First-principles data

LDA predicts that w-boron nitride (P6$_3$mc, No. 186) (+0.5% biaxial strain parallel to (10$\bar{1}$0)) has a V/N of 5.8 Å3/atom. In the lab, unstrained BN (F-43m) shows a volume of 5.91 Å³/atom (diffraction).

Tersoff (force field) gives silica (Ima2, No. 46) (uniaxial [100] strain of +0.75%) a V/N of 18.8 Å3/atom. In experiments on unstrained SiO2 (P3221), the volume is 12.56 Å³/atom (298 K, diffraction).

PBEsol gives CdCrTe2 (R3m) a V/N of 31.4 Å3/atom.

MEAM (force field) gives B2 NiMn (under 10 GPa pressure) a V/N of 11.1 Å3/atom. Measurements on NiMn (Pm-3m) at ambient pressure find a volume of 13.23 Å³/atom (diffraction).

LDA gives the Ru-Pt-Ni-Al compound Ru$_2$PtNiAl$_4$ (R$\bar{3}$m, No. 166) a V/N of 12.7 Å3/atom.

PBE predicts that CoNi$_3$B$_2$ (cobalt nickel boride) (Fmm2, No. 42) (-0.75% biaxial strain parallel to (001)) has a V/N of 8.7 Å3/atom.

PBE gives Ga$_3$SbAs$_2$ (P3m1, No. 156) a V/N of 26.0 Å3/atom.

PBEsol gives ordered Hf$_{0.25}$Zr$_{0.75}$N (Cmmm, No. 65) (+0.8% biaxial strain parallel to (010)) a V/N of 11.8 Å3/atom.

PET-OMat-S (machine-learned potential) gives Hf$_2$TiN$_2$O (I4/mmm, No. 139) (under 12 GPa pressure) a V/N of 10.6 Å3/atom.

PBE gives aluminum antimonide (Pa$\bar{3}$, No. 205) a V/N of 27.4 Å3/atom. Measurements on AlSb (F-43m) find a volume of 28.86 Å³/atom (diffraction).

PBEsol gives the Bi-Pd compound BiPd (P6$_3$/mmc, No. 194) a V/N of 22.5 Å3/atom. Experiment gives it a volume of 22.04 Å³/atom (diffraction).

PET-MAD-S 1.6 (machine-learned potential) predicts that GaScBN$_3$ (P3m1, No. 156) has a V/N of 10.6 Å3/atom.